formula; symmetry; functional; mean atomic volume [Å^3/atom]; lab value
δ-H2Ti; -; MACE-MPA-0 (a learned potential that was trained on PBE), at its own relaxed structure and not DFT's; 7; volume 7.25 Å³/atom (diffraction)
CsGdZnTe3; Cmcm; PBE+D3; 35; volume 35.98 Å³/atom (153 K, diffraction)
AgAuTe4; P2/c; r2SCAN+D4; 29; volume 27.76 Å³/atom (diffraction)
tetragonal KO2; I4/mmm; rVV10; 16; volume 18.16 Å³/atom (diffraction)
L10 MnPt; -; LAK; 16; volume 14.66 Å³/atom (diffraction)
pyrite-type MnSe2; Pa-3; r2SCAN+D4; 22; volume 22.02 Å³/atom (diffraction)
Bi6Cu3IS10; Pnma; DFT-PBE; 25; volume 23.98 Å³/atom (296 K, diffraction)
β-GaS; -; HSE06+D3; 21; volume 21.57 Å³/atom (diffraction)